tetragonal CdGaAlSe4 [I-4] was studied in r²SCAN+rVV10, where its V/N equals 25.5 A^3/atom.

Within DFT-r2SCAN, Ra2UO2(PO4)2 [C2/m] is found to have a V/N of 16.6 A^3/atom.

Within DFT-r2SCAN, monoclinic Pt4GaSi3 [Pm] is found to have a V/N of 15.2 A^3/atom.

Within DFT-r2SCAN, tetragonal HfPdPt2 [P4/mmm] is found to have a V/N of 16.0 A^3/atom.

Within r²SCAN+rVV10, NaB6C6N12H30I [R-3] is found to have a V/N of 9.9 A^3/atom. When it is measured, the volume is 10.73 Å³/atom (diffraction).

rhombohedral K3Tl3SnBr8 [R-3m] was studied in r²SCAN+rVV10, where its V/N equals 37.5 A^3/atom.

Within DFT-r2SCAN, MgIn2GeO6 [R3] is found to have a V/N of 11.0 A^3/atom.

Within DFT-r2SCAN, rhombohedral TlAsS2O8 [R-3] is found to have a V/N of 14.5 A^3/atom.

monoclinic Li6FeV(CO3)2(PO4)2 [Pm] was studied in r²SCAN+U, where its V/N equals 10.2 A^3/atom.

monoclinic HfCrSb4 [Cm] was studied in DFT-r2SCAN, where its V/N equals 24.1 A^3/atom.

Within DFT-r2SCAN, hexagonal PtIn [P63/mmc] is found to have a V/N of 20.3 A^3/atom.

Within r²SCAN+U, monoclinic BaMoO3 [Cm] is found to have a V/N of 14.6 A^3/atom.

PdPt4B [C2/c] was studied in DFT-r2SCAN, where its V/N equals 14.4 A^3/atom.

Within DFT-r2SCAN, trigonal Ti3Fe8Pt [P3m1] is found to have a V/N of 13.2 A^3/atom.

trigonal BiCdNpO6 [P-31c] was studied in DFT-r2SCAN, where its V/N equals 14.9 A^3/atom.

Cu2Zn [I41/amd] was studied in DFT-r2SCAN, where its V/N equals 12.1 A^3/atom.